First-principles data

Calculations on monoclinic Hf5 N2 Zr2 (space group #12) with r²SCAN yield a G of 60 GPa and a Young's modulus of 159 GPa.
Calculations on rhombohedral Lu8 N6 Zr7 (space group #160) with r²SCAN yield a bulk modulus B of 114 GPa.
Calculations on monoclinic Ge2 Lu6 Pt1 Si7 (space group #6) with r²SCAN yield a bulk modulus B of 87 GPa.
With HSE06 (on a learned potential's structures, which DFT didn't relax again where its forces were small, with any size correction from that potential's own relaxations, and in HSE06's lattice), we obtain for Mg2NiO4 (space group Cmmm) (ion: Cu, by: interstitial, directions: 1) (remark: here with no correction for the supercell's size) a HSE06 migration barrier of interstitial Cu along the lowest-energy path of 0.3 eV.
Calculations on monoclinic Cd1 Pb2 S3 (space group #12) with r²SCAN yield a r2SCAN electronic dielectric constant of 11.50.
Calculations on Ca3BeV12O32 (space group P1) with HSE06 yield an average volume per atom of 13 Å^3/atom.
With r²SCAN, we obtain for trigonal Bi2 Hf2 N1 (space group #164) an enthalpy of formation of -0.8 eV/atom.
With PBEsol, we obtain for cubic Ca8 Ga1 Ge3 (space group #221) a theoretical band gap Eg of 0.0 eV.
Calculations on rhombohedral Al4 Fe4 Mn1 Ni1 (space group #160) with r²SCAN yield an average volume per atom of 13 Å^3/atom.
With HSE06, we obtain for monoclinic BeP₂O₆ (beryllium metaphosphate) (space group #12) a theoretical smallest direct gap of 8.18 eV.
Calculations on hexagonal In7 Ni14 Te14 W1 (space group #176) with r2SCAN+rVV10 yield a net magnetization of 0.0 μB/atom.
Calculations on the (211) face of cubic RuC (ruthenium carbide) (space group #216) with r²SCAN (remark: may be polar) yield a γ_surf of 2.6 J m-2.
With band alignment in G0W0 (on r2SCAN's bands), we obtain for orthorhombic Al4 Ge3 O24 Sb4 Si1 (100) (space group #25) an IP (G0W0) of 9.85 eV and a G0W0 electron affinity of the most stable surface of 4.97 eV.
Calculations on triclinic Ni(NO₃)₂ (nickel nitrate) (space group #2) with r2SCAN+U+rVV10 yield an enthalpy of formation of -0.6 eV/atom. Measurements on Ni(NO3)2 (phase not stated) find a formation enthalpy of -99.2 kcal/mol (298 K).
Calculations on tetragonal Ga2 Mg1 N4 Sn1 (102) (space group #121) with r²SCAN yield a γ_surf of 1.9 J m-2.
Calculations on hexagonal Er6 Pd2 Si1 (101̄0) (space group #189) with r2SCAN+rVV10 yield a work function φ of 3.3 eV.
With r2SCAN+rVV10, we obtain for the (100) surface of BiScO4 (space group I41md) an electron affinity (semilocal DFT) of 7.32 eV and an E_vac − E_VBM (semilocal DFT) of 7.76 eV.
Calculations on hexagonal Ag1 Er1 Mg1 (0001) (space group #189) with r²SCAN yield a γ_surf of 1.1 J m-2.
Calculations on monoclinic Bi1 K1 La1 O6 Sc1 (space group #7) with HSE06 yield a theoretical smallest direct gap of 3.48 eV.
With r²SCAN, we obtain for tetragonal silicon disulfide an average volume per atom of 22 Å^3/atom. Measurements on it find a volume of 21.34 Å³/atom (diffraction).
Calculations on NaLi4Mg4Zn6Al5Te20 (space group I-4) with r²SCAN yield a G of 16 GPa and a Young's modulus of 43 GPa.
With r2SCAN+rVV10, we obtain for orthorhombic Ra3 Te4 Zn1 (001) (space group #62) a γ_surf of 0.4 J m-2.
With r2SCAN+rVV10, we obtain for hexagonal La1 Se6 Ta3 (space group #193) a volumetric mass density of 8.25 g/cm^3, an energy relative to competing phases of 0 meV atom⁻¹ and a cohesive energy Ec of 5.79 eV/atom.
With HSE06, we obtain for trigonal Ni1 S18 Zn18 (space group #156) a net magnetization of 0.0 μB/atom.
With r²SCAN, we obtain for the neutral O vacancy in cubic Cu3 Na1 O12 Ta2 Ti2 (space group #201) a vacancy-induced change in total magnetic moment of -2 Bohr magnetons.
Calculations on rhombohedral Au6 Bi4 Fe1 Hg1 Sb12 (space group #148) with r²SCAN yield a net magnetization of 0.0 μB/atom.
With r²SCAN, we obtain for Nb2WSi2 (space group P4/mbm) an enthalpy of formation of -0.5 eV/atom.
With DD-r2SCANH with spin-orbit coupling, we obtain for monoclinic Al3 Ca1 La1 O7 (space group #4) a theoretical band gap Eg of 7.7 eV.
With r²SCAN, we obtain for Mn4Rh6O19 (space group P-1) an enthalpy of formation of -1.3 eV/atom.
With r²SCAN, we obtain for tetragonal Ru4 Sc2 Sn1 Te1 (space group #123) an enthalpy of formation of -0.6 eV/atom.
Calculations on hexagonal Ag1 As1 I2 Sr2 (space group #194) with HSE06 yield a theoretical band gap Eg of 1.3 eV.
Calculations on Cu7O4 (space group R-3m) with r²SCAN (remark: the magnetic order is undecided) yield a maximum atomic magnetic moment μ_max of 0.11 Bohr magnetons, a saturation magnetisation μ_0M_s of 0.07 T, a magnitude of the spin polarization at the Fermi level of 55 % and a min(E_non-FM) − EFM of 1 meV per magnetic atom.